First-principles data

When chalcopyrite AlCuSe2 (+2.25% uniaxial strain along [110], other dimensions held) is calculated with LDA, the E(ε) − E(0) is 4.074 meV/atom and the uniaxial stress σ (positive in tension) is 2.762 GPa.

When PdPt8 (space group I4/mmm) is calculated with r²SCAN+D3(BJ)-ATM+SOC, the enthalpy of formation is -0.01 eV atom⁻¹.

When PbO (space group P213) (on the lattice of SnO) is calculated with rSCAN, the calculated minimum direct energy gap is 2.499 eV. When unstrained PbO (P4/nmm) is measured, the smallest direct gap is 2.84 eV (300 K, optical absorption).

We ran HSE06 on MgZnO2 (space group C2/m) (-3% uniaxial strain along [010], other dimensions held) and found that its calculated minimum direct energy gap is 4.476 eV. In the lab, MgZnO2 (alloy, P63mc) shows a band gap of 4.5 eV (film).

When famatinite Cu3SbS4 (-1% uniaxial strain along [100]) is calculated with r²SCAN+D3(BJ)+SOC, the volume per atom is 19.0 Å^3/atom. When unstrained Cu3SbS4 (I-42m) is measured, the volume is 19.55 Å³/atom (diffraction).

We ran r2SCAN on BiTlMgCl6 (space group P312) (-2.4% biaxial strain in the (11-20) plane) and found that its strain perpendicular to the (11-20) plane is 2.541 %.

We ran r²SCAN+D3(BJ) on Ca2AlGaNb2O10 (space group C2) and found that its ⟨ε∞⟩ is 4.066 and its long-wavelength index of refraction (isotropic average) is 2.016.

When GaRh6Hf (space group P4/mmm) is calculated with PBEsol, the enthalpy of formation is -0.51 eV atom⁻¹.

When Rb2MgI3Cl (space group Immm) is calculated with LDA, the enthalpy of formation is -1.75 eV atom⁻¹.

When NiAl4Ga (space group P4/mmm) is calculated with PBEsol+DMFT, the largest paramagnetic-state d-shell local moment at long times is 0.018 μ_B, the max. d-shell μ_inst is 0.945 μ_B and the m*/m_band is 1.021.

When Ag2Ni3Mg (space group P-3m1) is calculated with HSE06, the lowest zone-center optical phonon frequency (negative if imaginary) is 98.14 cm-1.

When Al5Ag (space group C2/m) is calculated with HSE12s, the calculated band gap is 0.00 eV.

When Na3SbSe4 (space group I-42m) is calculated with PBEsol, the ε(0) is 6.9.

We ran PBEsol on LaBiO2Te (space group I4mm) and found that its lowest zone-center optical phonon frequency (negative if imaginary) is 54.24 cm-1.

We ran PBEsol on LiSr2BiO (space group P4/mmm) and found that its lowest zone-center optical phonon frequency (negative if imaginary) is -168.4 cm-1.

We ran HSE06 on Ga2ReMnSi2 (space group Imma) (remark: doubtful: it includes the strain energy of another functional's geometry) and found that its ΔH_mix relative to ReGaSi (P4/nmm) and MnGaSi (P4/nmm) is 8.274 meV/atom.

We ran evGW0@r²SCAN on Cd2YSbO6 (space group R3) and found that its calculated band gap is 3.87 eV.

We ran PBEsol on GaAlMn2LaSi (space group P4mm) and found that its compression modulus is 100 GPa.

When CsNbCl6 (space group R-3) (at 8 GPa) is calculated with optB88-vdW, the volume per atom is 22.5 Å^3/atom.

When Ti2Ru2C3N (space group Cmmm) (on the lattice of Ti2Nb2C3N) is calculated with HSE06, the electronic density of states near the Fermi level (within about 0.2 eV) is 0.476 states/eV per atom.

When WOCl4 (space group I4) is calculated with HSE06, the calculated minimum direct energy gap is 2.997 eV.

When AgRh2Si (space group P4/mmm) is calculated with LDA+SOC, the electronic density of states near the Fermi level (within about 0.2 eV) is 0.474 states/eV per atom and the mean Fermi speed is 5.073 10⁵ m/s.

When Ir2Si (space group Fm-3m) is calculated with LDA, the electronic density of states near the Fermi level (within about 0.2 eV) is 0.830 states/eV per atom and the mean Fermi speed is 6.552 10⁵ m/s.

When Ga3AlN3P (space group R3m) (-1% biaxial strain in the (0001) plane) is calculated with PBEsol, the volume per atom is 13.0 Å^3/atom.